First-principles data

[HSE] TiO₂-II: calculated max. energy gap near E_F = 4.191 eV, calculated E_LUMO − E_HOMO = 4.191 eV; vs experiment: TiO2 (Pbcn): band gap = 3.18 eV (powder, nanostructure, valence-loss EELS and UV-VIS diffuse reflectance)
[r2SCAN+D3(BJ)] Ga₂TeS (space group P3̄m1), 2D form, 1L nanosheet: energy of cleavage = 0.27 J/m2
[MS0] Al₂PBi (space group I4̄2d), Ge_P center, 1 in every 8 substituted (remark: doubtful: it includes the strain energy of another functional's geometry): substitution energy E_sub = 1.95 eV
[LDA] RbMnP (space group P4/nmm), (101) surface plane, 14.5-Å-thick slab: D(E) averaged from about 0.2 eV below to about 0.2 eV above E_F = 0.734 states/eV per atom, largest on-site spin moment = 2.749 μB
[HSE] Ta4W5Mo (space group P4/mmm), (110) surface, 9.0 Å film: D(E) averaged from about 0.2 eV below to about 0.2 eV above E_F = 0.551 states/eV per atom
[r²SCAN] AgBS₂, thin (001)-oriented layer, slab thickness of about 9 Å, surface indexed in the ordered cell: calculated bandgap = 2.04 eV
[GGA-PBEsol] Nb₂Co₃Zn₂ (space group R3̄m): D(E) averaged from about 0.2 eV below to about 0.2 eV above E_F = 0.502 states/eV per atom, spin polarization near the Fermi level = 19.05 %, largest on-site spin moment = 0.852 μB
[GGA-PBEsol] CaLa₂ThN₄ (space group I4/mmm), Ce_Th center, 1 in every 4 substituted: substitution energy E_sub = 0.59 eV